{"compound": "orthorhombic CsEuCl₃", "space_group": "Pnma", "method": "r²SCAN+rVV10", "enthalpy of formation [eV/atom]": -2.6}
{"compound": "cubic LiAu", "space_group": "F4̄3m", "method": "DFT-PBE", "ρ [g/cc]": 6.52, "crystal binding energy relative to isolated atoms [eV/atom]": 2.41}
{"compound": "tetragonal PbHgF₄", "space_group": "I4/mcm", "method": "DFT-HSE06", "calculated Eg (direct) [eV]": 3.39}
{"compound": "tetragonal MnGa₂", "space_group": "P4/mmm", "method": "DFT-r2SCAN", "calculated energy gap [eV]": 0.0}
{"compound": "cubic Na₂SO₄", "space_group": "Fd3̄m", "method": "DFT-r2SCAN", "enthalpy of formation [eV/atom]": -1.9, "expt.": "Na2SO4 (orthorhombic, Fddd): formation enthalpy = -1389.5 kJ/mol, or -2.0573 eV/atom (298 K)"}
{"compound": "BeBrF", "space_group": "P-62m", "method": "r²SCAN+rVV10", "enthalpy of formation [eV/atom]": -2.3}
{"compound": "K4Ta3NbO12", "space_group": "R-3m", "method": "DFT-HSE06", "calculated Eg (direct) [eV]": 3.36, "ρ [g/cc]": 6.46, "formation energy ΔEcp relative to the most competing phases [meV atom⁻¹]": 4}
{"compound": "trigonal Eu₂IF₃", "space_group": "P3̄m1", "method": "DFT-r2SCAN", "total magnetic moment per atom [μ_B/atom]": 2.3}
{"compound": "Rb2HfI6", "space_group": "Fm-3m", "method": "r²SCAN+rVV10", "enthalpy of formation [eV/atom]": -1.4}
{"compound": "Ba2InSbO6", "space_group": "Fm-3m", "method": "r²SCANh", "total magnetic moment per atom [μ_B/atom]": 0.0}
{"compound": "HoB4", "space_group": "P4/mbm", "method": "DFT-PBE", "ρ [g/cc]": 6.88, "formation energy ΔEcp relative to the most competing phases [meV atom⁻¹]": -121, "density of states at the Fermi level [per eV per atom]": 0.10, "expt.": "density = 6.87 g/cm³ (X-ray lattice parameters)"}
{"compound": "trigonal Cr₂CCl₂", "space_group": "P3̄m1", "method": "r²SCAN+rVV10", "largest atom-resolved magnetic moment [μ_B]": 2.37, "volume magnetization μ0M [T]": 0.00, "E(lowest non-FM order) − E(FM) [meV per magnetic atom]": -377.6}
{"compound": "triclinic LiClO₄·H₂O", "space_group": "P1", "method": "r²SCAN+rVV10", "total magnetic moment per atom [μ_B/atom]": 0.0}
{"compound": "cubic CrTi₃N₄", "space_group": "Pm3̄m", "method": "DFT-r2SCAN", "enthalpy of formation [eV/atom]": -1.7}
{"compound": "YPt2Pb", "space_group": "P63/mmc", "system": "compare: mixture", "method": "RPBE against the same mixture", "RPBE reaction energy for formation from the competing phases [meV atom⁻¹]": 77}
{"compound": "rhombohedral Li₂MnV₃O₈", "space_group": "R3", "method": "r²SCAN+U", "enthalpy of formation [eV/atom]": -2.4}
{"compound": "Rb2ThF6", "space_group": "P-62m", "method": "DFT-HSE06", "total magnetic moment per atom [μ_B/atom]": 0.0}
{"compound": "tetragonal Y₂CoAl₄Si₂", "space_group": "I4/mmm", "method": "DFT-r2SCAN", "total magnetic moment per atom [μ_B/atom]": 0.0}
{"compound": "monoclinic AgAl₃Te₅", "space_group": "Cc", "method": "DFT-r2SCAN", "total magnetic moment per atom [μ_B/atom]": 0.0}
{"compound": "tetragonal Ti₅SiSb₂", "space_group": "I4/mcm", "method": "DFT-r2SCAN", "total magnetic moment per atom [μ_B/atom]": 0.0}
{"compound": "orthorhombic ScPt₂Al", "space_group": "Pmma", "method": "DFT-r2SCAN", "total magnetic moment per atom [μ_B/atom]": 0.0}
{"compound": "trigonal HgAs₂O₆", "space_group": "P3̄1m", "method": "DFT-PBE", "ρ [g/cc]": 6.85, "formation energy ΔEcp relative to the most competing phases [meV atom⁻¹]": -40, "crystal binding energy relative to isolated atoms [eV/atom]": 3.74}
{"compound": "cubic double perovskite Ba₂YRuO₆", "method": "DFT-r2SCAN", "average volume per atom [Å³/atom]": 15, "expt.": "volume = 14.50 Å³/atom (diffraction)"}
{"compound": "V5MoGe2B", "space_group": "Amm2", "method": "DFT-r2SCAN", "enthalpy of formation [eV/atom]": -0.4}